1. CsCl-type RhMg (Pm-3m): PET-OMAD-S (machine-learned potential) volume 14.6 Å³ per atom; vs experiment: volume 14.88 Å³/atom (diffraction)
2. tetragonal TiZrAs (I4/mmm), pressure: 5 GPa: r²SCAN volume 17.1 Å³ per atom
3. orthorhombic ordered Ta0.25Nb0.75VAl (Pmm2), -0.5% equibiaxial strain in (001): HSE06 volume 15.3 Å³ per atom
4. orthorhombic Na2KP (Pmmn): HSE06 volume 28.1 Å³ per atom
5. Zn3Se2S (Cmc21): PBEsol volume 21.3 Å³ per atom
6. MgCdZnS3 (Cm): LDA volume 21.4 Å³ per atom
7. Mg2HfZrCu4 (P4/mmm): PET-MAD-S 1.6 (machine-learned potential) volume 15.9 Å³ per atom
8. trigonal Ru2CaBa3O9 (P-3m1): MACE-MPA-0 (machine-learned potential) volume 14.5 Å³ per atom; vs experiment: Ru2CaBa3O9 (P63/mmc): volume 14.64 Å³/atom (diffraction)
9. orthorhombic SnHfO4 (Cmmm): PBEsol volume 12.3 Å³ per atom
10. triclinic Pb2GeO4 (P1): rev-vdW-DF2 volume 16.6 Å³ per atom
11. rhombohedral SnSrAu2Cl6 (R-3): PBEsol volume 28.4 Å³ per atom
12. monoclinic In5N2AsSb2 (Cm): r²SCAN volume 24.5 Å³ per atom